## Cu8Si [I4/mmm]
hybrid DFT (HSE06) results
calculated bandgap energy: 0.00 eV

## W2Ga2Al7, (010)-oriented slab, roughly 12 angstroms thick, using the ordered phase's crystallographic axes, outermost gallium atoms replaced by cadmium
hybrid DFT (HSE06) results
calculated bandgap energy: 0.00 eV

## Hf5S8Se2 [C2/m], atomically thin sheet, 1 ML
r²SCAN+rVV10 results
calculated bandgap energy: 1.38 eV
experiment: bulk HfS1.6Se0.4 (alloy, P-3m1): band gap = 1.73 eV (300 K, optical absorption edge)

## NbW2S5Te [Cm], atomically thin sheet, thickness of 2 layers
DFT-LDA results
calculated bandgap energy: 0.00 eV

## KNa3Nb4O12 [Im-3m]
hybrid DFT (HSE06) results
calculated bandgap energy: 2.97 eV

## MnPt3O8 [R-3m], sheet, 1 layer
optB88-vdW results
remark: not the ground state
calculated bandgap energy: 0.91 eV

## Sc8Sn2SeS5 [Immm]
HISS results
calculated bandgap energy: 0.00 eV

## metallic rhodium(0001) surface [R-3m], 4.4 Å thin film
hybrid DFT (HSE06) results
calculated bandgap energy: 0.00 eV
experiment: bulk Rh (Fm-3m): band gap = 0 eV (a metal, no gap)

## SrInP(100) surface [P4/nmm], 10.7 Å thin film
DFT (PBEsol) results
calculated bandgap energy: 0.00 eV

## Cd4HgSSe4(100) surface [Imm2], 6.4 Å thin film
HISS results
calculated bandgap energy: 2.34 eV

## AuIn2Sn2Sb(11-20) surface [R-3m], 5.4 Å thin film
hybrid DFT (HSE06) results
calculated bandgap energy: 0.00 eV

## NbGe(001) surface [P2_13], 10.2 Å thin film
hybrid DFT (HSE06) results
calculated bandgap energy: 0.00 eV

## Hf5NbIn2 [I4/mmm]
hybrid DFT (HSE06) results
calculated bandgap energy: 0.00 eV

## L12 Ni3Fe [Pm-3m]
hybrid DFT (HSE06) results
calculated bandgap energy: 0.00 eV

## InAl2N3 [Cc], (010) surface, 4.9 Å film
GW (G0W0 from r²SCAN) results
calculated bandgap energy: 2.63 eV

## sodium tetrathiotantalate(100) surface [I-42m], 15.4 Å thin film
HISS results
calculated bandgap energy: 3.22 eV

## CoPd [P-6m2]
hybrid DFT (HSE06) results
calculated bandgap energy: 0.00 eV
experiment: Pd0.5Co0.5 (alloy): band gap = 0 eV (metallic, no gap)

## HfMnIr2(110) surface [Fm-3m], 8.9 Å thin film
hybrid DFT (HSE06) results
calculated bandgap energy: 0.00 eV

## Ca2IrPdZn [Imm2]
hybrid DFT (HSE06) results
calculated bandgap energy: 0.00 eV

## Lu2Cr2CSi2 [Fmmm]
hybrid DFT (HSE06) results
calculated bandgap energy: 0.00 eV

## In3BAs2Sb2(010) surface [Cm], 4.2 Å thin film
DFT (PBEsol) results
calculated bandgap energy: 1.07 eV

## Sr3AgIn, (001) film, about 11 Å thick ({110} on the underlying tetragonal axes)
HISS results
calculated bandgap energy: 0.00 eV

## Cu3Sn2Bi(10-10) surface [P6_3/mmc], 10.9 Å thin film
HISS results
calculated bandgap energy: 0.00 eV

## Sr3InGaSn2 [Imm2]
MS0 results
calculated bandgap energy: 0.00 eV

## Ti2NbSn(110) surface [Ama2], 8.5 Å thin film
DFT (PBEsol) results
calculated bandgap energy: 0.00 eV

## potassium cyanide(010) surface [Cc], 10.9 Å thin film
HSE12 results
calculated bandgap energy: 6.83 eV

## HfTiAuCu [P4mm]
hybrid DFT (HSE06) results
calculated bandgap energy: 0.00 eV

## Ni2Cu4Al [R3m]
DFT-LDA results
calculated bandgap energy: 0.00 eV

## Ni3Au2CuSn6(10-10) surface [P-31m], 6.1 Å thin film
N12 results
calculated bandgap energy: 0.00 eV

## Sr3Sn5 [Cmcm]
HISS results
calculated bandgap energy: 0.00 eV

## In2MnTeO8(010) surface [Cmmm], 10.4 Å thin film
HISS results
calculated bandgap energy: 2.31 eV

## Mg4PdBi [C2/c], (001) surface, 7.9 Å film
DFT (r2SCAN) results
calculated bandgap energy: 0.00 eV